DFT results

formula	symmetry	case	lab value	method	remark	result
PdPtGeSi	Pmn21	(100) surface, 7.1 Å film	-	rev-vdW-DF2	-	density of states within about 0.2 eV of the Fermi level 0.395 states/eV per atom
2H-vanadium disulfide	-	two-dimensional structure, 4-layer slab	-	PBE+D3(BJ)	-	mean distance to the nearest neighbour 2.347 Å; height between the outermost atoms 20.54 Å; mean spacing of the layers 5.848 Å
AgCuAl2	Cm	(010) surface, 5.9 Å film	-	PBE	-	work function 4.1 eV
scandium monogermanide	No. 63	-	-	PET-OMAD-S (machine-learned potential)	-	volume 19 Å³/atom
ordered GaP0.5As0.5	No. 3	V_Ga^{0} (site 4 of 4), 32-site supercell, all Δμ = 0 relative to the elemental phases	-	SevenNet-l3i5 (machine-learned potential)	-	formation energy 2.6 eV
pyrite-type iridium dioxide	-	-	-	PBEsol	-	lattice constant a 4.877 Å
wurtzite mercuric sulfide(11-20) surface	No. 186	8.3 Å thick film	-	HSE06	-	electron affinity 4.5 eV
Ba3P	No. 162	-	-	PBEsol	-	density of states within about 0.4 eV of the Fermi level 1.368 states/eV per atom
PbSSeSn(11-20) surface	No. 156	6.2 Å thick film	-	PET-OMAD-S (machine-learned potential)	-	surface energy 0.4 J/m2
aluminum nitride(10-10) surface	-	5.4 Å thick film	AlN (P63mc): ionisation energy 9.5 eV (air-exposed epitaxial film, unchanged after sputter and anneal, synchrotron ARUPS)	PBE+D3(BJ)	-	ionization potential 5.7 eV
SSeZr	No. 156	two-dimensional structure, 2-layer slab	SSeZr (P-3m1): band gap 1.46 eV (single crystal, n-type, approximate)	rev-vdW-DF2	-	computed band gap 0.5 eV
AsNiSe	No. 198	-	volume 16.66 Å³/atom (diffraction)	PET-OMat-S (machine-learned potential)	-	volume 17 Å³/atom
Cd3SeTe2	No. 5	Se_Te^{0}, supercell size: 24 atoms	-	PBEsol	doubtful: the average over energy may be far from the value at the Fermi level itself, and can even change the other way	density of states within about 0.4 eV of the Fermi level 0.016 states/eV per atom
beta-gallium(III) oxide(100) surface	-	11.9 Å thick film	bulk Ga2O3 (β, C2/m): optical gap 4.7 eV (single crystal, (100) face, UV transmission)	PW91	-	computed band gap 2.3 eV
CuPSiZr	No. 129	-	-	PBEsol	-	density of states within about 0.4 eV of the Fermi level 0.174 states/eV per atom
NiPd2PtSi4	No. 6	Pd_Pt^{0} (site 1 of 2), 32-site supercell, all Δμ = 0 relative to the elemental phases	-	r²SCAN	doubtful: it includes the strain energy of another functional's geometry	formation energy 0.4 eV